{"formula": "NiAs-type BiPt", "xc": "PBE", "DOS near E_F (about ±0.2 eV) [states/eV per atom]": 0.482, "mean Fermi velocity ⟨v_F⟩ [10⁵ m/s]": 8.702, "free-carrier plasma energy averaged over all directions [eV]": 6.987, "Drude ħω_p (ab-plane component) [eV]": 7.269, "unscreened plasma frequency along c [eV]": 6.386, "(ρλ)_avg over directions [10⁻¹⁶ Ω m²]": 9.915}
{"formula": "ordered Cd₀.₅Hg₀.₅Te", "sg": "No. 115", "case": "under an applied pressure of 2 GPa", "xc": "Stillinger-Weber (force field)", "remark": "without LO-TO splitting", "maximum zone-center phonon frequency (no LO-TO splitting) [cm⁻¹]": 202}
{"formula": "ordered CsPbCl₁.₅Br₁.₅", "sg": "No. 99", "xc": "HSE06@PBE", "calculated bandgap [eV]": 2.32, "experiment": "CsPbCl1.5Br1.5 (alloy, Pnma): band gap = 2.6 eV (diffuse reflectance)"}
{"formula": "Sc₂Al₂C₂Sn", "sg": "No. 160", "xc": "PBEsol", "DOS near E_F (about ±0.2 eV) [states/eV per atom]": 0.434}
{"formula": "ordered InP₀.₇₅Sb₀.₂₅", "sg": "No. 38", "xc": "LDA", "Voigt–Reuss–Hill shear modulus [GPa]": 29.22, "E_VRH [GPa]": 75.91, "Poisson's ratio from the Hill-averaged bulk and shear moduli": 0.299, "hardness (Vickers, empirical estimate) [GPa]": 4.412, "longitudinal wave velocity of the polycrystalline aggregate [km/s]": 4.444, "transverse sound velocity v_t of the polycrystalline aggregate [km/s]": 2.380}
{"formula": "Tl₂FBr", "sg": "No. 123", "xc": "LDA", "formation energy [eV per atom]": -1.31}
{"formula": "MnCo₃", "sg": "No. 166", "case": "(0001) plane strained biaxially by -0.5%", "xc": "MEAM (force field)", "volume per atom [Å3/atom]": 11.1}
{"formula": "Pb₃ZrTi₂O₉", "sg": "No. 99", "xc": "PBE", "CBM effective mass [m_e]": 0.99}